Within PET-OMAD-S+D3(BJ) (machine-learned potential), AlSBr [R3m] is found to have a formation energy of -1.21 eV per atom.

Within PBEsol, CaInF6 [Fm-3m, no. 225] is found to have a bulk modulus of 52 GPa.

Within r²SCAN, TiGa3 [Pm-3m, no. 221] is found to have a density of states within about 0.2 eV of the Fermi level of 0.537 states/eV per atom and a mean Fermi velocity of 5.815 10⁵ m/s.

Within PBEsol, Cd4GeSiO8 [P2/m, no. 10] (+1.6% equibiaxial strain in (010)) is found to have an electron effective mass of 0.16 electron masses.

TlC4O2F2 [P-1, no. 2] was studied in SOGGA, where its theoretical smallest direct gap equals 2.990 eV.

BaAuZn2Ge [I4mm, no. 107] was studied in MACE-MPA-0 (machine-learned potential), where its formation energy equals -0.46 eV per atom.

Within HSE06, Pb3SrTa2Se9 [P-3m1] is found to have a volume of 31.5 Å³ per atom.

LaMnIn5 [P4/mmm] (-0.5% biaxial strain in the (100) plane) was studied in PBEsol, where its lattice constant c equals 7.564 Å, its density equals 7.759 g/cm³, its mean distance to the nearest neighbour equals 2.903 Å, its shortest distance from Mn to its first shell of neighbours equals 2.746 Å, its longest distance from Mn to its first shell of neighbours equals 2.761 Å and its strain normal to the (100) plane equals 0.313 %.

Within OFR2, Cu3Au-type Pt3In (uniaxial strain ∥ [110]: +1.6%, transverse dimensions constant) is found to have a density of states within about 0.2 eV of the Fermi level of 0.757 states/eV per atom, a mean Fermi velocity of 3.973 10⁵ m/s, an energy relative to the unstrained cell of 3.936 meV/atom and a uniaxial stress, positive in tension of 4.774 GPa.

β-CsPbBr3 (-3% [001] uniaxial strain) was studied in optB86b-vdW, where its hole mass (harmonic mean over directions) equals 0.202 m_e. Experimentally, unstrained CsPbBr3 (Pnma) has a hole mass of 0.24 m_e (single crystal, angle-resolved photoelectron spectroscopy).

GeSb2Te4 [R3m, no. 160] (+1.2% [11-20] uniaxial strain) was studied in rev-vdW-DF2, where its volume equals 31.9 Å³ per atom.

Within r²SCAN, CaLaCu2Pb2 [P-3m1, no. 164] is found to have a volume of 24.6 Å³ per atom.